Simulation summary

[r2SCAN with spin–orbit coupling] wurtzite-derived Zn3MoN4, holes in the valence band: highest power factor over relaxation time (with a coefficient of at least 100 microvolt per K, 300 K) = 5.9 ×10¹⁰ W/(m K² s)
[r2SCAN+rVV10] silver gallium telluride AgGaTe2 (space group R3m), at T = 300 K: cubic forces at classical thermal displacements percent of harmonic = 25, four phonon percent of heat carrying phonons scattering = 33, tunnelling percent of conductivity = 4
[r2SCAN and r2SCAN+rVV10] GeS (space group P21/m): static dielectric constant = 24; vs experiment: GeS (Pnma): static permittivity 25.1 (along c)
[r2SCAN] copper scandium sulfide CuSc5S8 (space group F-43m), at T = 300 K: lattice thermal conductivity = 4.2 W/(m K), isotopically pure lattice thermal conductivity = 4.2 W/(m K), lattice thermal conductivity in 100 nm grains = 2.5 W/(m K), lattice thermal diffusivity = 2.4 mm²/s, isochoric heat capacity = 1.77 MJ/(m³ K), heat capacity weighted anharmonic linewidth percent of frequency = 2.0